First-principles data

Task: estimate the PBEsol result for HgZnTe$_{2}$ [P$\bar{4}$m2].
Answer: atomic volume 31.1 Å3/atom

Q: What does PBEsol give for BiInO$_{3}$ [Pna2$_{1}$]?
A: The ΔE$_{f}$ is -1.43 eV atom⁻¹.

Task: estimate the rigid-ion Morse (force field) result for Mg$_{2}$SiO$_{4}$ [I$\bar{4}$2d].
Answer: atomic volume 11.6 Å3/atom
When Mg2SiO4 (Pnma) is measured, the volume is 10.36 Å³/atom (295 K, diffraction).

Task: estimate the PBEsol result for BaPb$_{2}$F$_{6}$ [Immm].
Answer: isotropic shear modulus μ (Hill approximation) 23.81 GPa, Young's modulus (Voigt–Reuss–Hill average) 64.23 GPa, Poisson's ratio from the Hill-averaged bulk and shear moduli 0.349, longitudinal sound speed in the polycrystalline material 3.856 km s⁻¹ and transverse acoustic velocity v$_{T}$ in polycrystalline form 1.857 km s⁻¹

Q: What does r²SCAN give for Ag$_{2}$Rh$_{5}$ [I4/mmm] (remark: without LO-TO splitting)?
A: The highest phonon wavenumber at q = 0 (without LO–TO splitting) is 233 cm^-1.

Task: estimate the PET-OMAD-S (machine-learned potential) result for Sc$_{3}$Bi$_{2}$ [R$\bar{3}$m].
Answer: atomic volume 25.9 Å3/atom

Task: estimate the r²SCAN result for Cs$_{2}$PdS$_{2}$ [Immm].
Answer: cell parameter a 3.717 Å, b lattice parameter 7.565 Å, c-axis length 10.46 Å, mass density 4.927 g/cm^3 and average nearest-neighbor distance 2.856 Å

Q: What does r2SCAN+D3(BJ) give for C$_{2}$HgN$_{2}$ [I$\bar{4}$2d] (under 1 GPa pressure)?
A: The calculated smallest direct gap is 5.166 eV.

Task: estimate the AFQMC result for zinc blende BeSe [F$\bar{4}$3m].
Answer: E$_{coh}$ 4.085 eV atom⁻¹
Experimentally, it has a cohesive energy of 725 kJ/mol, or 3.76 eV per atom (heats of formation).

Q: What does rSCAN give for In$_{2}$Sb [P6$_{3}$/mmc]?
A: The ΔE$_{f}$ is 0.01 eV atom⁻¹.

Q: What does r²SCAN give for Hf$_{4}$GaSi [I422]?
A: The cell parameter a is 6.628 Å, the c-axis length is 5.208 Å, the mass density is 11.78 g/cm^3, the average nearest-neighbor distance is 2.751 Å and the average bond length from Si to its 10 closest atoms is 2.781 Å.

Task: estimate the PBEsol result for half-Heusler MgCuSn.
Answer: atomic volume 19.4 Å3/atom
In experiments on it, the volume is 20.09 Å³/atom (diffraction).

Q: What does PBEsol give for Y$_{4}$S$_{5}$Te [C2/m]?
A: The ΔE$_{f}$ is -1.92 eV atom⁻¹.

Task: estimate the PBEsol result for AgCu2Ga [P-6m2] (on the lattice of AgCu2Al).
Answer: calculated VBM–CBM gap 0.00 eV

Task: estimate the SevenNet-0 (machine-learned potential) result for TiTaNbIr [F$\bar{4}$3m] (remark: without LO-TO splitting).
Answer: highest phonon wavenumber at q = 0 (without LO–TO splitting) 168 cm^-1

Task: estimate the LDA result for Au$_{2}$AgCu [Immm] (remark: doubtful: it includes the strain energy of another functional's geometry).
Answer: ΔE$_{f}$ -0.02 eV atom⁻¹

Q: What does r²SCAN give for Ti$_{4}$Ta$_{4}$CrMo [P$\bar{1}$]?
A: The ΔE$_{f}$ is 0.02 eV atom⁻¹.

Q: What does HSE06 give for Al$_{5}$P$_{3}$Bi$_{2}$ [R3m]?
A: The atomic volume is 24.6 Å3/atom.

Q: What does SCAN give for AgCuAl$_{6}$ [Fm$\bar{3}$m]?
A: The atomic volume is 15.5 Å3/atom.

Task: estimate the HSE06 result for Ta3NbCo4Si4 [P-43m].
Answer: ω$_{max}$(Γ) of the simulation cell 389.5 cm^-1 and alloy formation enthalpy from the F$\bar{4}$3m parent compounds NbCoSi and TaCoSi -0.250 meV per atom

Task: estimate the r²SCAN result for AgZn$_{2}$GaTe$_{4}$ [I$\bar{4}$2m].
Answer: average electron effective mass 0.10 m_0

Q: What does r²SCAN give for PdMn7 [Fm-3m] (remark: doubtful)?
A: The atomic volume is 15.0 Å3/atom.

Q: What does PBEsol give for PbF4 [Fdd2] (on the lattice of ZrF4)?
A: The calculated VBM–CBM gap is 1.70 eV.

Q: What does HSE06 give for YCuSn [P4/nmm]?
A: The stiffness matrix element C33 is 130.9 GPa, the stiffness matrix element C44 is 36.98 GPa, the Poisson's ratio from the Hill-averaged bulk and shear moduli is 0.268, the longitudinal sound speed in the polycrystalline material is 4.457 km s⁻¹, the transverse acoustic velocity v$_{T}$ in polycrystalline form is 2.508 km s⁻¹ and the Debye temperature derived from elastic moduli is 295.8 K.

Task: estimate the HSE06 result for Ti$_{2}$SbS [R3m].
Answer: near-Fermi-level density of states (DOS, window half-width ≈ 0.2 eV) 0.476 states/eV per atom and mean Fermi velocity ⟨v$_{F}$⟩ 4.895 10⁵ m/s

Task: estimate the rVV10 result for H$_{2}$As$_{2}$ZrO$_{6}$ [P$\bar{3}$] (remark: doubtful).
Answer: hole effective mass (harmonic mean over directions) 1.036 m_0

Task: estimate the PBEsol result for Mg$_{4}$Zn$_{4}$S$_{5}$Se$_{3}$ [P3m1].
Answer: bulk elastic modulus 61 GPa

Task: estimate the TPSS result for BaCuAs$_{2}$ [Cmcm].
Answer: near-Fermi-level density of states (DOS, window half-width ≈ 0.2 eV) 0.326 states/eV per atom

Task: estimate the PET-MAD-S 1.6 (machine-learned potential) result for GaInSe$_{2}$ [R3m].
Answer: atomic volume 25.4 Å3/atom

Task: estimate the LDA result for HfScZn2 [Fm-3m].
Answer: lowest optical phonon frequency at Γ (imaginary shown as negative) 145.5 cm^-1

Task: estimate the LDA result for V$_{3}$Cu [Cmmm].
Answer: lowest optical phonon frequency at Γ (imaginary shown as negative) 99.89 cm^-1

Task: estimate the r²SCAN result for SnGeSi$_{2}$O$_{8}$ [Immm].
Answer: lowest optical phonon frequency at Γ (imaginary shown as negative) 142.6 cm^-1